La2 S2 Se2 Sr1 [Cc]
functional: DFT-PBEsol
a-axis lattice constant: 8.826 Å
b: 12.56 Å
lattice parameter c: 7.626 Å
conventional unit-cell parameter β: 124.9 deg

Pt3 Sn1 [R-3m]
functional: DFT-PBEsol
a-axis lattice constant: 5.665 Å
lattice parameter c: 6.941 Å
density ρ: 18.18 g/cm³
mean nearest-neighbour (NN) spacing: 2.833 Å
average distance from Sn to its 12 nearest neighbors: 2.833 Å

Pd2 Rh1 [P-3m1]
functional: DFT (r2SCAN)
a-axis lattice constant: 2.741 Å
lattice parameter c: 6.684 Å

ordered Ga0.5Al0.5As [P-4m2], Sn_Al center, (001)-oriented, in-plane biaxial strain of +2%, 1 of 8 sites doped
functional: DFT-PBE
a-axis lattice constant: 4.144 Å
lattice parameter c: 5.734 Å
doped-site bond distance d_avg, averaged over the 4 nearest neighbours: 2.682 Å
per-atom volume change ΔV/V0: 1.508 %

Ti4C3 [C2/m], under +3% of biaxial strain in the (10-10) plane
functional: DFT-PBEsol
a-axis lattice constant: 5.826 Å
b: 3.623 Å
lattice parameter c: 8.509 Å

ordered Sc0.5Al0.5N [P3m1]
functional: DFT-PBEsol
a-axis lattice constant: 3.328 Å
lattice parameter c: 5.100 Å

Ge1 Sb1 Te4 Y1, sheet
functional: DFT-PBE
a-axis lattice constant: 4.317 Å
distance between the outermost atomic planes: 10.77 Å

C1 N3 Nb2 Ti2 [Pmmm], Sn_Ti center (next to 6 N), 1 in every 8 substituted
functional: DFT-PBEsol
a-axis lattice constant: 3.083 Å
b: 4.338 Å
lattice parameter c: 6.194 Å
doped-site bond distance d_avg, averaged over the 6 nearest neighbours: 2.194 Å
per-atom volume change ΔV/V0: 2.410 %

GaAlP2 [R3m], Ge substituting for P (next to 1 Al and 3 Ga), 1 in 14
functional: DFT-PBEsol
a-axis lattice constant: 3.861 Å
lattice parameter c: 19.06 Å
doped-site bond distance d_avg, averaged over the 4 nearest neighbours: 2.420 Å
per-atom volume change ΔV/V0: 1.028 %

TaNbC2 [P-6m2], P substituting for C (next to 3 Nb and 2 Ta), 1 in 16
functional: DFT-PBE
a-axis lattice constant: 3.743 Å
lattice parameter c: 4.471 Å
doped-site bond distance d_avg, averaged over the 5 nearest neighbours: 2.355 Å
per-atom volume change ΔV/V0: 2.744 %

Ge1 Sb2 Te4 [R-3m]
functional: DFT-PBEsol
a-axis lattice constant: 4.245 Å
lattice parameter c: 38.72 Å
density ρ: 6.813 g/cm³
mean nearest-neighbour (NN) spacing: 2.980 Å
shortest interatomic contact: 2.932 Å
expt.: a = 4.25, c = 41 Å (trigonal), density = 6.467 g/cm³ (stable, layered, calculated from lattice parameters)

Al4GeO8 [C2/m], Co substituting for Al (6-fold site), 1 in 8
functional: DFT-PBEsol
a-axis lattice constant: 11.66 Å
b: 2.929 Å
lattice parameter c: 9.158 Å
doped-site bond distance d_avg, averaged over the 6 nearest neighbours: 1.922 Å
per-atom volume change ΔV/V0: -0.454 %

Al1 Ga3 In2 N6 [P3m1], C_N center (site 3 of 6), 1 in every 24 substituted
functional: DFT-PBEsol
a-axis lattice constant: 3.275 Å
lattice parameter c: 16.22 Å
doped-site bond distance d_avg, averaged over the 4 nearest neighbours: 2.022 Å
per-atom volume change ΔV/V0: 0.210 %

InGaPSb [P3m1]
functional: DFT-PBE
a-axis lattice constant: 4.273 Å
lattice parameter c: 7.169 Å
density ρ: 4.941 g/cm³
mean nearest-neighbour (NN) spacing: 2.594 Å
shortest interatomic contact: 2.551 Å

Al1 As1 P1 Tl1 [P3m1]
functional: DFT-PBE
a-axis lattice constant: 4.159 Å
lattice parameter c: 13.76 Å

ordered Hf0.5Zr0.5Se2, sheet
functional: DFT-PBEsol
a-axis lattice constant: 3.729 Å
b: 6.445 Å
distance between the outermost atomic planes: 3.156 Å

Cs4 F1 H1 I2 [Cmmm], Cl_F center, 1 in every 4 substituted
functional: DFT-PBE
a-axis lattice constant: 12.54 Å
b: 13.01 Å
lattice parameter c: 4.382 Å
doped-site bond distance d_avg, averaged over the 4 nearest neighbours: 3.311 Å
per-atom volume change ΔV/V0: 2.172 %

As2 Bi1 Ga2 In1 [P3m1]
functional: DFT-PBE
a-axis lattice constant: 4.285 Å
lattice parameter c: 10.88 Å
density ρ: 5.887 g/cm³
mean nearest-neighbour (NN) spacing: 2.610 Å
shortest interatomic contact: 2.518 Å

ordered Mg0.25Zn0.75O [Amm2], Mn_Zn center (site 1 of 2), 1 in every 12 substituted
functional: DFT-PBE
a-axis lattice constant: 3.302 Å
b: 7.924 Å
lattice parameter c: 7.930 Å
doped-site bond distance d_avg, averaged over the 4 nearest neighbours: 2.050 Å
per-atom volume change ΔV/V0: 0.551 %

Wells' salt (CsAuCl3), Pt_Au center (4-fold site), 1 in every 6 substituted
functional: DFT-PBE
remark: doubtful
a-axis lattice constant: 7.591 Å
lattice parameter c: 11.22 Å
doped-site bond distance d_avg, averaged over the 4 nearest neighbours: 2.316 Å
per-atom volume change ΔV/V0: -1.421 %

beta-Sn, Pb_Sn center, x_Pb = 3.12%
functional: DFT-PBEsol
a-axis lattice constant: 5.851 Å
lattice parameter c: 3.156 Å
doped-site bond distance d_avg, averaged over the 6 nearest neighbours: 3.140 Å
per-atom volume change ΔV/V0: 0.552 %

Pt2 Ru3 [I4/mmm], Pd_Pt center, 25% Pd-doped, under -0.8% (001) epitaxial strain
functional: DFT-PBE
a-axis lattice constant: 2.698 Å
lattice parameter c: 19.70 Å
doped-site bond distance d_avg, averaged over the 12 nearest neighbours: 2.771 Å
per-atom volume change ΔV/V0: -0.273 %

As2 Se3, I_Se center (site 1 of 3) in a sheet, x_I = 16.7%
functional: DFT-PBEsol
a-axis lattice constant: 3.721 Å
b: 9.873 Å
distance between the outermost atomic planes: 5.375 Å
avg. dopant–NN distance: 3.012 Å
relative variation of the area per atom: 5.314 %

ordered Al0.5Ga0.5N [P3m1]
functional: DFT-PBE
a-axis lattice constant: 3.172 Å
lattice parameter c: 5.143 Å

C [R-3m]
functional: rev-vdW-DF2
a-axis lattice constant: 2.465 Å
lattice parameter c: 20.43 Å
density ρ: 2.227 g/cm³
mean nearest-neighbour (NN) spacing: 1.423 Å
mean interlayer spacing ⟨d⟩: 3.405 Å
expt.: C (phase not stated): density = 2.25 g/cm³

Co1 Fe3 Ni2 [P3m1], Pt_Ni center (next to 2 Co, 9 Fe and 3 Ni), x_Pt = 25%
functional: DFT-PBEsol
a-axis lattice constant: 3.988 Å
lattice parameter c: 4.940 Å
doped-site bond distance d_avg, averaged over the 14 nearest neighbours: 2.653 Å
per-atom volume change ΔV/V0: 4.434 %

Mg3 Sb2 [P-3m1]
functional: DFT-PBEsol
a-axis lattice constant: 4.556 Å
lattice parameter c: 7.182 Å
expt.: a = 4.568, c = 7.229 Å (α)

ordered Zr0.5Ti0.5O2, (100) film, ≈10-Å-thick layer
functional: DFT-PBEsol
a-axis lattice constant: 3.884 Å
b: 10.13 Å
mean nearest-neighbour (NN) spacing: 1.926 Å
distance between the outermost atomic planes: 8.751 Å

Fe1 Ga1 Lu1 O4 [R3m]
functional: DFT-PBE
a-axis lattice constant: 3.422 Å
lattice parameter c: 25.56 Å

portlandite (CaH2O2)
functional: r²SCAN+D3(BJ)
a-axis lattice constant: 3.571 Å
lattice parameter c: 4.749 Å
expt.: a = 3.589, c = 4.911 Å (diffraction)

HfTiNbN3 [Imm2]
functional: DFT-PBEsol
a-axis lattice constant: 3.082 Å
b: 4.362 Å
lattice parameter c: 9.334 Å
density ρ: 9.564 g/cm³
mean nearest-neighbour (NN) spacing: 2.156 Å
shortest interatomic contact: 2.117 Å

Ge1 N2 O1 Si1 [Cc]
functional: DFT (LDA)
a-axis lattice constant: 9.096 Å
b: 5.616 Å
lattice parameter c: 4.964 Å
conventional unit-cell parameter β: 90.72 deg